DFT results

cobalt niobate (CoNb2O6) in C2/m, no. 12 by PBE -> net magnetization 0.33 Bohr magnetons per atom
3R-tungsten disulfide, sheet, 2-layer by rSCAN (remark: doubtful) -> ionization potential 5.45 eV [experiment: WS2 (R3m): ionisation energy = 5.74 eV (film, 1 layer)]
Al in Fm-3m, (111) surface, 11.6 Å film by MS2 -> N(E) within ~0.2 eV of EF 0.420 states/eV per atom
LiGaAsI in R3m, no. 160, (11-20) face, film 12.4 angstroms in thickness by PBE -> surface energy σ 0.32 J/m2
Fe2O3 in R-3c by PBEsol -> N(E) within ~0.2 eV of EF 0.791 states/eV per atom, spin polarization near the Fermi level -98.54 %, highest spin magnetic moment among all atomic sites 0.939 μ_B [experiment: Fe2O3 (α, corundum, R-3c): ordered moment = 5 μB (for Fe, approximate, neutron diffraction)]
BaNi2PAs in I4mm by PBEsol -> elastic constant C33 93.33 GPa, elastic constant C44 46.01 GPa
PtCuAl4 in I422, (100) surface, 12.2 Å film by PBEsol -> N(E) within ~0.2 eV of EF 0.409 states/eV per atom
cadmium telluride (CdTe), (10-10) film, around 12 angstroms thick, outermost tellurium swapped out for selenium by PBE0@PBE -> electron affinity χ 3.98 eV
orthorhombic barium orthosilicate in Pnma, no. 62, neutral missing oxygen atom (site 1 of 3), 28-atom host supercell, chemical potentials taken from the elemental phases by PBEsol -> formation enthalpy 5.78 eV
Li4Zn4As3P in P-43m, no. 215 by PET-OMat-S (machine-learned potential) -> enthalpy of formation -0.53 eV/atom
TaNbCTe in Imm2, no. 44 by PBE (remark: doubtful) -> N(E) within ~0.2 eV of EF 0.255 states/eV per atom
In5P2AsSb2 in R3m, no. 160, (11-20) face, film 4.4 angstroms in thickness by r2SCAN -> surface energy σ 0.40 J/m2
Li2TaNbO6 in R3, no. 146 by PBE -> a-axis lattice constant 5.187 Å, c 13.96 Å
PdNiSi2 in Pmn21, no. 31, (100) face, film 10.2 angstroms in thickness by PBEsol -> workfunction 4.78 eV
Ti6CN5 in C2/m, no. 12, oxygen dopant on a nitrogen site (site 3 of 3), 10% O-doped by r2SCAN -> N(E) within ~0.4 eV of EF 0.381 states/eV per atom
Sn2PtSSe5 in P3m1, neutral S-on-Sn antisite (site 2 of 2), 36-atom cell, from the pure elements by rev-vdW-DF2 -> formation enthalpy 1.84 eV
Ba2TiMoO6 in P4/mmm, neutral O vacancy (next to 1 Mo and 1 Ti), 30-atom cell by PBEsol -> average nearest-neighbor outward relaxation at the defect site 0.060 Å, largest host-atom relaxation distance 0.129 Å
hafnium indium carbide MAX phase by r2SCAN+rVV10 -> N(E) within ~0.4 eV of EF 0.249 states/eV per atom
InAl2N3 in P3m1, no. 156, (11-20) face, film 6.5 angstroms in thickness by PBE -> mean NN distance 1.884 Å, film thickness t from the outermost nuclear positions 5.437 Å, minimum atomic pair distance r_min 1.792 Å
Mg2Pd3O8 in P63mc, neutral Mg vacancy (6-fold site), 26-atom cell by revPBE -> calculated maximum gap around the Fermi energy 0.789 eV, calculated electronic gap between occupied and empty levels 0.000 eV
In2GaAlSb4 in Cm, (010) surface, 4.5 Å film by PBE -> ionization potential 4.88 eV
GeSb2SeTe3, tin dopant on an antimony site (site 2 of 2) in a sheet, biaxially strained in plane by +1%, doped at 1 in 8 by PBE (remark: doubtful: it includes the strain energy of another functional's geometry) -> ΔE_sub -0.20 eV
HgMnO3 in Pm-3m, no. 221 by LDA -> highest spin magnetic moment among all atomic sites 2.813 μ_B
RbKH2 in R-3m, (11-20) surface, 4.1 Å film by PBE -> ionization potential 3.43 eV